With PBEsol, we obtain for ordered In0.75Ga0.25P0.5As0.5(0 1 0) (space group Cm, No. 8) (8.3-Å-thick slab) a calculated electronic band gap of 1.2 eV.
In the lab, bulk Ni (Fm-3m) shows a band gap of 0 eV (a metal, no gap). With r²SCAN, we obtain for hcp nickel(0001) (space group P63/mmc, No. 194) (10.0-Å-thick slab) a calculated electronic band gap of 0.0 eV.
With HSE06@PBE, we obtain for the (111) surface of antifluorite K2Se (space group Fm-3m) (8.6 Å film) a calculated electronic band gap of 2.9 eV.
Experimentally, GeSe (Pnma) has a band gap of 1.26 eV (nanostructure, 4 layers, diffuse reflectance). With HSE06, we obtain for a 2D sheet of rhombohedral germanium(II) selenide (space group R3m, No. 160) (thickness 1 layer) a calculated electronic band gap of 3.0 eV.
Calculations on In2AlAs2Sb(1 0 0) (space group Imm2, No. 44) (4.4-Å-thick slab) with HSE06+D3(BJ) yield a calculated electronic band gap of 2.1 eV.
In experiments on bulk ZnSe (wurtzite, P63mc), the band gap is 2.8 eV. Calculations on wurtzite zinc monoselenide(10-10) (3.5-Å-thick slab) with PBEsol yield a calculated electronic band gap of 2.4 eV.
With HSE06@PBE, we obtain for SrBiSbO6(11-20) (space group P312, No. 149) (5.4-Å-thick slab) a calculated electronic band gap of 3.0 eV.
With SCAN, we obtain for Rb2Sn2O3 (space group R-3m, No. 166) a calculated electronic band gap of 1.3 eV.
With HSE06, we obtain for MgHgZnTe3(11-20) (space group P3m1, No. 156) (4.5-Å-thick slab) a calculated electronic band gap of 2.8 eV.
Calculations on Y3Ag2AuMg3 (space group Amm2, No. 38) with PBEsol yield a calculated electronic band gap of 0.0 eV.
Experiment gives GaAlO3 (alloy, R-3c) a band gap of 6.45 eV (film, XPS energy-loss onset). With HSE06@PBE, we obtain for GaAlO3(11-20) (space group R-3, No. 148) (9.9-Å-thick slab) a calculated electronic band gap of 3.9 eV.
Experimentally, bulk GeSe2 (amorphous) has an optical gap of 2.1 eV (298 K). Calculations on the (1 1 0) face of GeSe2 (germanium(IV) selenide) (space group I-42d, No. 122) (10.7-Å-thick slab) with HSE06@PBE yield a calculated electronic band gap of 2.3 eV.
With LDA, we obtain for a (100) film of OsSb2 (about 9 Å thick, with Bi for the outermost Sb) a calculated electronic band gap of 0.0 eV.
With HSE06, we obtain for a 2D sheet of ZrPtSe2Te2 a calculated electronic band gap of 0.8 eV.
Calculations on ordered InP0.5As0.5(11-20) (space group P3m1, No. 156) (4.2-Å-thick slab) with PBE0@PBE yield a calculated electronic band gap of 3.2 eV.
Calculations on the (11-20) face of NaYF4 (sodium yttrium tetrafluoride) (space group R-3m, No. 166) (7.7-Å-thick slab) with WC yield a calculated electronic band gap of 6.3 eV.
With PBE+D3(BJ), we obtain for pyrite-type magnesium ditelluride(1 1 1) (12.3-Å-thick slab) a calculated electronic band gap of 0.7 eV.
With WC, we obtain for a film with its surfaces parallel to the (0001) planes of Y2O3 (yttrium sesquioxide) (approx. thickness 10 Å, Ga instead of the outermost Y) a calculated electronic band gap of 3.9 eV.
Calculations on In3NAs2(1 0 0) (space group Imm2, No. 44) (6.0-Å-thick slab) with HSE03 yield a calculated electronic band gap of 1.2 eV.
Calculations on KAgGeO3 (space group C2/c, No. 15) with PBE0@PBE yield a calculated electronic band gap of 3.0 eV.
Experiment gives CaTiO3 (perovskite, Pnma) a band gap of 3.49 eV (commercial sample). With PBE, we obtain for tetragonal CaTiO3 (space group I4/mcm) a calculated electronic band gap of 2.3 eV.
Experimentally, bulk GeO2 (rutile, P42/mnm) has an optical gap of 5.35 eV (direct-allowed transition). With PBE+D3, we obtain for cristobalite-type germanium(IV) oxide(0 0 1) (space group P41212, No. 92) (9.0-Å-thick slab) a calculated electronic band gap of 2.0 eV.
Measurements on bulk BN (cubic, F-43m) find a band gap of 6.4 eV. Calculations on the (110) surface of BN (space group F-43m) (7.7 Å film) with HSE06@PBE yield a calculated electronic band gap of 3.9 eV.
With AM05, we obtain for ordered Al0.5Ga0.5P0.5As0.5 (space group Pm, No. 6) a calculated electronic band gap of 1.2 eV.